Simulation summary

According to HSE12s, LaCdIn₂Al₄ (space group P4/mmm, No. 123) (uniaxial ε_[110] = +3%, ε⊥ = 0) has a calculated bandgap of 0.00 eV.

At the HSE06+D3(BJ) level, C₄H₈Cl₂N₈Zn (space group P2₁/c, No. 14) (P = 6 GPa) shows a calculated bandgap of 5.68 eV.

According to PET-OMAD-S+D3(BJ) (machine-learned potential), K2NiF4-type Ca₂GeO₄ has a volume of 11.4 A^3/atom. Experiment gives Ca2GeO4 (Pnma) a volume of 14.46 Å³/atom (295 K, diffraction).

According to SevenNet-0 (machine-learned potential), B3AlNP3 (space group Amm2) has a volume of 11.4 A^3/atom.

According to hybrid DFT (HSE06), CsLiTeBr₄Cl₂ (space group C2, No. 5) has a calculated Eg^dir of 3.488 eV.

At the vdW-DF2 level, NbW₃S₃Se₅ (space group P3m1, No. 156) shows an average DOS within approximately ±0.4 eV of the Fermi level of 0.233 states/eV per atom.

At the SevenNet-0 (machine-learned potential) level, Co₂Cu₂NiAg (space group Amm2, No. 38) shows a volume of 12.5 A^3/atom.

According to DFT (PBEsol), Ta₄RuCo₇ (space group P2/m, No. 10) (+2.4% (001) biaxial strain, out-of-plane dimension fixed) has a net spin moment of 0.27 μB per atom.